Formula; Space group; Case; Theory; Remark; Result; lab value
ordered Zr0.5Ti0.5NCl; Pmm2; -; SevenNet-0+D3(BJ) (machine-learned potential); -; volume 18.2 Å³/atom; -
FeSe; Cmme; uniaxially strained by +3% along [010]; rev-vdW-DF2; -; volume 18.7 Å³/atom; unstrained FeSe (P4/nmm): volume = 19.68 Å³/atom (293 K, diffraction)
ordered Sc0.6Ga0.4N; R-3m; lattice fixed to that of Sc3In2N5; PBEsol; -; hole conductivity effective mass (directional harmonic mean) 0.573 m0; -
Sc2CN; R-3m; -; PBE; -; "lattice parameter a 3.207 Å; length of lattice vector c 16.38 Å; mass density 3.959 g/cm3; nearest-neighbor distance averaged over all atoms 2.281 Å"; -
ordered Ta0.5Nb0.5As0.5P0.5; Imm2; +6.75% shear, axes [001] and [010]; WC; -; calculated bandgap energy 0.00 eV; -
ordered GaP0.5Sb0.5; R3m; -; PBEsol; -; "mass density 5.011 g/cm3; nearest-neighbor distance averaged over all atoms 2.449 Å; lattice parameter a 4.087 Å; length of lattice vector c 40.16 Å; average distance from the P site to its 4 nearest neighbors 2.433 Å"; -
ZnGeO2; Cmc21; -; SCAN; -; calculated bandgap energy 1.71 eV; -
ZrTiN2; C2/m; -; PBEsol; -; volume 10.7 Å³/atom; -
Pb3O4; P42/mbc; -1% uniaxial strain along [100]; PET-OMAD-S (machine-learned potential); -; "strain energy 0.096 meV per atom; applied uniaxial stress (σ > 0 for tension) -0.235 GPa"; -
Ta3VS10; P4mm; under 2 GPa pressure; PBE; -; volume 32.0 Å³/atom; -
Ag3CuCo2Sn2; Amm2; -; PBE; doubtful; density of states within about 0.2 eV of the Fermi energy 0.704 states/eV per atom; -
Li2CaSiO4; P3121; -; PBEsol; -; hole conductivity effective mass (directional harmonic mean) 3.883 m0; -
ordered InP0.375As0.625; Pm; -; HSE06; -; calculated lowest direct bandgap 0.719 eV; -
GaNbO4; Pmc21; -; PBE; doubtful: it includes the strain energy of another functional's geometry; formation energy per atom -2.10 eV atom⁻¹; -
PtCu4; Immm; +1.6% biaxial strain in the (001) plane; PBEsol; -; "density of states within about 0.2 eV of the Fermi energy 0.362 states/eV per atom; strain energy 5.033 meV per atom; direction-averaged in-plane stress σip (positive for tension) 4.091 GPa"; -
CeSi; Pnma; -; PBE; -; magnetization M 0.42 μB/atom; saturation moment per atom = 0.875 μB (orthorhombic FeB-type, single crystal)
In3N2Sb; Imm2; -; r2SCAN; -; calculated bandgap energy 0.00 eV; -
Co3Pt2Cu3; P4mm; -; PBEsol; -; "mass density 13.04 g/cm3; nearest-neighbor distance averaged over all atoms 2.518 Å; lattice parameter a 3.645 Å; length of lattice vector c 7.265 Å; average distance from the Cu site to its 12 nearest neighbors 2.597 Å"; -
WTi2Se6; C2/m; -; GFN1-xTB (tight binding); "doubtful: it relaxed to a cell whose proportions differ from the given one's by over 8%; without LO-TO splitting"; highest phonon wavenumber at q = 0 (without LO–TO splitting) 288 cm⁻¹; -
ZnCdPbO3; P4mm; under 1.5 GPa pressure; rev-vdW-DF2; -; volume 15.6 Å³/atom; -
LaNiGa2; Cmmm; at 9 GPa; PBEsol; -; volume 17.7 Å³/atom; -
Ag2CuAl; Pmm2; -; PET-MAD-S 1.6 (machine-learned potential); -; volume 15.1 Å³/atom; -
ScAl3O6; P-3m1; (0001) in-plane biaxial strain of -2%; PBEsol; -; "strain energy 11.65 meV per atom; direction-averaged in-plane stress σip (positive for tension) -9.639 GPa"; -
AgNbS3; R3c; -; PBEsol; doubtful: the gap is so narrow that the bands may be inverted; hole conductivity effective mass (directional harmonic mean) 0.787 m0; -
Sc2AlBN4; Cm; -; rev-vdW-DF2; doubtful; electron effective mass m* 1.02 m0; -
SnWO5; I4mm; -; HSE06; -; calculated bandgap energy 3.76 eV; -
ordered In0.6Ga0.4P0.8As0.2; R3m; -; PBE+D3; -; electron effective mass m* 0.05 m0; -
ordered InTe0.5Se0.25S0.25; P3m1; uniaxially strained by -0.5% along [11-20]; PBE+D3; -; "strain energy 0.114 meV per atom; applied uniaxial stress (σ > 0 for tension) -0.244 GPa"; -
Mg7V; Fm-3m; -; PBE; not the ground state; "density of states within about 0.2 eV of the Fermi energy 0.740 states/eV per atom; near-EF spin polarization 7.59 %; Hill shear modulus 14.84 GPa; polycrystalline Young's modulus (Hill) 39.65 GPa; elastic stiffness constant C11 44.01 GPa; elastic stiffness constant C12 38.51 GPa"; -
IrCoSi2; Pmn21; -; r2SCAN; -; formation energy per atom -0.56 eV atom⁻¹; -
TiSnS4; Pc; lattice fixed to that of ZrSnS4; HSE06; -; calculated lowest direct bandgap 0.703 eV; -
In3GaAl2N6; P3m1; -; r2SCAN; -; calculated bandgap energy 0.56 eV; -